Simulation summary

calcium titanate (space group P4mm, #99) by HSE06+D3(BJ) -> computed Eg (direct) 4.483 eV; vs measured: CaTiO3 (orthorhombic perovskite, Pnma): smallest direct gap 3.5 eV (Gamma-Gamma, approximate)
ordered Al0.5In0.5CuO2 (space group P-3m1, #164), -0.8% biaxial strain in the (0001) plane by PBEsol -> computed Eg (direct) 1.318 eV
Al3B5N8 (space group Cm, #8) by HSE06@PBE -> computed Eg (direct) 4.677 eV
ordered Cd0.5Zn0.5S0.5Se0.5 (space group R3m, #160), +1% biaxial strain in the (0001) plane, other dimensions held by PBEsol+U -> computed Eg (direct) 0.691 eV; vs measured: Cd0.5Zn0.5S0.5Se0.5 (wurtzite, P63mc): band gap 2.45 eV (film, 300 K, optical transmission)
ordered Sc0.75Al0.25N (space group P4/mmm, #123) by PBE -> computed Eg (direct) 0.157 eV
AlInScN3 (space group P3m1, #156), +5.4% shear strain between [1-100] and [0001] by HSEsol -> computed Eg (direct) 2.506 eV
TaNbO5 (space group Pmn21), +0.75% biaxial strain in the (010) plane by HSE06@PBE -> computed Eg (direct) 4.584 eV
ordered Mg0.5Zn0.5O (space group C2/m, #12), +1% uniaxial strain along [010] by PBE0 -> computed Eg (direct) 4.536 eV; vs measured: Mg0.5Zn0.5O (alloy, P63mc): band gap 4.5 eV (film)
Hf3S5Te, nanosheet, +1.5% biaxial strain in its plane by PBE -> computed Eg (direct) 1.521 eV
Ga4CaO7 (space group C2/c, #15) by HSE06@PBE -> computed Eg (direct) 4.163 eV
B2NP (space group P-6m2, #187) by PBEsol+D3(BJ) -> computed Eg (direct) 0.568 eV
SnPb4Te5 (space group I4/mmm, #139) by PBEsol -> computed Eg (direct) 0.405 eV; vs measured: Pb0.8Sn0.2Te (alloy, Fm-3m): band gap 0.21 eV (300 K, p-type, near-surface region, from extrapolation of capacitance curve, electrolyte capacitance-voltage)
WS2 (space group P63/mmc), -1% biaxial strain in the (0001) plane by PBE -> computed Eg (direct) 1.986 eV; vs measured: WS2 (P63/mmc): smallest direct gap 1.97 eV (roughly, as the A exciton's energy, at an unstated temperature, by spectroscopic ellipsometry, on exfoliated multilayer flakes)
cubic strontium titanate (space group Pm-3m, #221), on the lattice of BaTiO3 by HSEsol -> computed Eg (direct) 3.429 eV; vs measured: unstrained SrTiO3 (cubic perovskite, Pm-3m): smallest direct gap 3.75 eV
1T-hafnium diselenide (space group P-3m1, #164) by PBEsol0 -> computed Eg (direct) 2.839 eV; vs measured: smallest direct gap 2.02 eV (1T, reflectivity)
BaCaTi2O6 (space group P4/mmm) by PBEsol+U -> computed Eg (direct) 2.230 eV